crystal	space group	system	observed	functional	remark	result
monoclinic AlLuO8Ta2	No. 10	-	-	PBEsol	doubtful: two programs disagree under PBEsol	mean lattice thermal conductivity at 300 K 7.073 W/(m K); mean lattice thermal conductivity at 300 K with a single isotope of each element 7.075 W/(m K)
cubic AlCu6Mg	No. 225	-	-	PBEsol	-	formation energy -0.1 eV/atom
InAlN2	P3m1	+1.6% uniaxial strain along [1-100], other dimensions held	Al0.5In0.5N (alloy, wurtzite, P63mc): optical gap = 2.56 eV (film, sputtered on sapphire, degenerate n-type 10^20-10^21 cm-3, Burstein-Moss shifted)	DD-r2SCANH	-	theoretical smallest direct gap 2.335 eV
tetragonal GeK2MgSe4	No. 121	+1.2% biaxial strain in the (110) plane	-	LDA	-	energy relative to the unstrained cell 1.437 meV/atom; mean in-plane stress, positive in tension 0.738 GPa
trigonal Ca2F6Sr	No. 162	-	-	vdW-DF-cx	-	mean electron effective mass 0.57 m_e
rock-salt CTi	No. 225	+1% uniaxial strain along [111]	unstrained CTi (Fm-3m): volume = 10.13 Å³/atom (diffraction)	LDA	-	volume 10 Å³/atom
orthorhombic CTi2	No. 60	-	-	HSE06	doubtful: it includes the strain energy of another functional's geometry	formation energy -0.7 eV/atom
orthorhombic CrSc5	No. 65	-	-	PBEsol	not the ground state	formation energy 0.2 eV/atom